Calculated properties

zinc-blende HgSe [F-43m]
functional: PET-MAD-S 1.6+D3(BJ) (machine-learned potential)
longitudinal speed of sound in a polycrystal: 2.837 km/s
transverse speed of sound in a polycrystal: 1.214 km/s
elastic Debye temperature: 132.5 K
measured: Debye temperature 151 K

cubic NbN, on the lattice of ZrN
functional: MACE-MPA-0 (machine-learned potential)
longitudinal speed of sound in a polycrystal: 5.394 km/s
transverse speed of sound in a polycrystal: 2.407 km/s
elastic Debye temperature: 350.8 K
measured: unstrained NbN (Fm-3m): Debye temperature 363 K (calorimetric, heat capacity); unstrained NbN (hexagonal epsilon-NbN, P63/mmc): longitudinal speed of sound 8.77 km/s (ceramic, 300 K, ultrasonic interferometry), transverse speed of sound 4.91 km/s (ceramic, 300 K, ultrasonic interferometry)

Hf3TaC4 [Pm-3m]
functional: MACE-MPA-0 (machine-learned potential)
longitudinal speed of sound in a polycrystal: 6.821 km/s
transverse speed of sound in a polycrystal: 4.136 km/s
elastic Debye temperature: 591.8 K

cubic CrN
functional: CHGNet 0.3.0 (machine-learned potential)
remark: not the ground state
longitudinal speed of sound in a polycrystal: 6.036 km/s
transverse speed of sound in a polycrystal: 2.710 km/s
elastic Debye temperature: 437.6 K

rock-salt PbSe [Fm-3m, No. 225]
functional: DFT-LDA
longitudinal speed of sound in a polycrystal: 3.468 km/s
transverse speed of sound in a polycrystal: 1.993 km/s
elastic Debye temperature: 219.5 K
measured: longitudinal speed of sound 3.2 km/s (300 K, ultrasonic pulse-echo), transverse speed of sound 1750 m/s, or 1.75 km/s (300 K, ultrasonic pulse-echo), Debye temperature 138 K (200 K, calorimetric)

B20 CoSi [P213]
functional: DFT (PBEsol)
longitudinal speed of sound in a polycrystal: 7.750 km/s
transverse speed of sound in a polycrystal: 4.319 km/s
elastic Debye temperature: 653.0 K
measured: Debye temperature 625 K (single crystal, from elastic constants, from measured low-temperature elastic constants)

rock-salt SnSe [Fm-3m]
functional: CHGNet 0.3.0 (machine-learned potential)
longitudinal speed of sound in a polycrystal: 2.910 km/s
transverse speed of sound in a polycrystal: 0.682 km/s
elastic Debye temperature: 76.50 K
measured: SnSe (Pnma): transverse speed of sound 1250 m/s (ultrasonic pulse echo); SnSe (phase not stated): Debye temperature 210 K (80 K); SnSe (α, Pnma): longitudinal speed of sound 2717 m/s, or 2.717 km/s

GaAs [F-43m, No. 216], on the lattice of GaP
functional: SevenNet-0 (machine-learned potential)
longitudinal speed of sound in a polycrystal: 4.676 km/s
transverse speed of sound in a polycrystal: 2.008 km/s
elastic Debye temperature: 245.3 K
measured: unstrained GaAs (F-43m): longitudinal speed of sound 5.09 km/s (298 K), transverse speed of sound 3.35 km/s (300 K), Debye temperature 344 K (0 K)

Ni [Fm-3m]
functional: MEAM (force field)
longitudinal speed of sound in a polycrystal: 5.913 km/s
transverse speed of sound in a polycrystal: 3.230 km/s
elastic Debye temperature: 483.4 K
measured: longitudinal speed of sound 5.83 km/s, transverse speed of sound 3.15 km/s, Debye temperature 450 K (calorimetric, low-temperature limit)

rock-salt InN
functional: DFT-LDA
longitudinal speed of sound in a polycrystal: 6.243 km/s
transverse speed of sound in a polycrystal: 3.570 km/s
elastic Debye temperature: 510.2 K
measured: InN (wurtzite, P63mc): Debye temperature 660 K (calorimetric, calorimetry)

Ga3In5Ni4 [P-43m, No. 215]
functional: MACE-MPA-0 (machine-learned potential)
longitudinal speed of sound in a polycrystal: 3.893 km/s
transverse speed of sound in a polycrystal: 1.937 km/s
elastic Debye temperature: 244.1 K

TaPb2AlO6 [Fm-3m, No. 225]
functional: SevenNet-0 (machine-learned potential)
longitudinal speed of sound in a polycrystal: 5.432 km/s
transverse speed of sound in a polycrystal: 2.909 km/s
elastic Debye temperature: 417.7 K

MnAl3 [Pm-3m, No. 221]
functional: DFT (r2SCAN)
remark: doubtful
longitudinal speed of sound in a polycrystal: 6.359 km/s
transverse speed of sound in a polycrystal: 3.743 km/s
elastic Debye temperature: 502.2 K

TiCrCN [P4/mmm, No. 123]
functional: DFT (PBEsol)
longitudinal speed of sound in a polycrystal: 9.194 km/s
transverse speed of sound in a polycrystal: 5.473 km/s
elastic Debye temperature: 871.1 K

Ca6AuSiN2 [Fm-3m], on the lattice of Ca6SiGeN2
functional: MACE-MPA-0 (machine-learned potential)
longitudinal speed of sound in a polycrystal: 4.898 km/s
transverse speed of sound in a polycrystal: 2.944 km/s
elastic Debye temperature: 336.1 K

MgCu2-type Pt2Ba
functional: MACE-MPA-0 (machine-learned potential)
longitudinal speed of sound in a polycrystal: 3.293 km/s
transverse speed of sound in a polycrystal: 1.661 km/s
elastic Debye temperature: 197.5 K

ZnTe [F-43m]
functional: SevenNet-0 (machine-learned potential)
longitudinal speed of sound in a polycrystal: 3.428 km/s
transverse speed of sound in a polycrystal: 1.702 km/s
elastic Debye temperature: 183.9 K
measured: longitudinal speed of sound 3.8 km/s (298 K), Debye temperature 223 K (zincblende, from elastic constants, low-temperature limit)

B3 LiCl
functional: DFT (PBEsol)
longitudinal speed of sound in a polycrystal: 4.563 km/s
transverse speed of sound in a polycrystal: 2.142 km/s
elastic Debye temperature: 263.9 K
measured: LiCl (Fm-3m): Debye temperature 398 K (300 K, from elastic constants, elastic origin inferred); LiCl (rock salt, Fm-3m): longitudinal speed of sound 5.256 km/s (295 K, Hill average of single-crystal constants, ultrasonic pulse), transverse speed of sound 3.046 km/s (295 K, Hill average of measured single-crystal constants, ultrasonic pulse)

B20 RhSi [P213]
functional: DFT-LDA
longitudinal speed of sound in a polycrystal: 6.721 km/s
transverse speed of sound in a polycrystal: 3.367 km/s
elastic Debye temperature: 482.9 K

cubic SnCsBr3
functional: PET-OMat-S (machine-learned potential)
longitudinal speed of sound in a polycrystal: 2.766 km/s
transverse speed of sound in a polycrystal: 1.454 km/s
elastic Debye temperature: 140.2 K

RuMoSi [F-43m, No. 216]
functional: PET-OMat-S (machine-learned potential)
longitudinal speed of sound in a polycrystal: 6.478 km/s
transverse speed of sound in a polycrystal: 3.200 km/s
elastic Debye temperature: 421.7 K

Se [P3121, No. 152]
functional: DFT (PBEsol)
remark: doubtful
longitudinal speed of sound in a polycrystal: 3.183 km/s
measured: longitudinal speed of sound 3350 m/s (293 K)

MgW2 [Fd-3m]
functional: PET-OMAD-S (machine-learned potential)
longitudinal speed of sound in a polycrystal: 4.862 km/s
transverse speed of sound in a polycrystal: 2.626 km/s
elastic Debye temperature: 334.9 K

CuAl3 [Pm-3m]
functional: DFT-LDA
longitudinal speed of sound in a polycrystal: 6.133 km/s
transverse speed of sound in a polycrystal: 3.055 km/s
elastic Debye temperature: 421.0 K